Calculated properties

crystal; space group; case; measured; functional; result
GeS; Ama2; -; "GeS (Pnma): smallest direct gap 1.6 eV (single crystal, room-temperature absorption); GeS (orthorhombic, Pnma): band gap 1.74 eV (4.2 K)"; DFT-HSE06; "computed least direct gap 1.83 eV; computed band gap with spin-orbit coupling 0.82 eV"
(110) LiWAsO6 surface; P42nm; -; -; DFT-r2SCAN; surface energy 0.55 J/m²
Li2TiS3; C2/m; S vacancy; -; the study of a defect in HSE06 (in r2SCAN+rVV10's lattice); distance of the S vacancy's deepest level from a band edge, by HSE06 0.50 eV
Hf3Te2; I4/mmm; -; -; r2SCAN+rVV10; formation energy -0.71 eV per atom
MgAlB6; Cmce; -; -; DFT-r2SCAN; volume 9.7 Å³ per atom
Dy5Zr3Ir2Al2; F-43m; -; -; DFT-r2SCAN; volume 23.6 Å³ per atom
Zn2SiS4; I-4; -; -; DFT-r2SCAN; "density 3.40 g/cm³; energy above competing phases 25 meV/atom; cohesive energy 3.64 eV/atom"
Ba4As2Se; Cc; neutral Se vacancy, selenium-rich environment; -; DFT-r2SCAN; formation energy 5.02 eV
Nb2MoO3; P4/mmm; -; -; DFT-PBEsol; computed band gap 0.00 eV
HfAg; Cmcm; -; -; DFT-r2SCAN; computed band gap 0.00 eV
ordered Zr0.5Ti0.5Se2; P2/m; -; volume 23.13 Å³/atom (diffraction); r2SCAN+rVV10; volume 23.9 Å³ per atom
CdHfO3; R-3; -; -; HSE06+D3; volume 12.9 Å³ per atom
(111) TiSi surface; Cmcm; -; -; DFT-r2SCAN; work function 4.46 eV
ordered Cs0.5K2.5B6O10Br; Pm; -; -; PBE0; magnetic moment 0.00 μB per atom
Cs2InBi3; R3m; -; -; r2SCAN+rVV10; formation energy -0.38 eV per atom
gamma-Cd(OH)2; -; -; Cd(OH)2 (P-3m1): band gap 4.45 eV (nanostructure, 40 nm, optical absorption); DFT-HSE06; "computed least direct gap 3.54 eV; computed band gap with spin-orbit coupling 3.42 eV"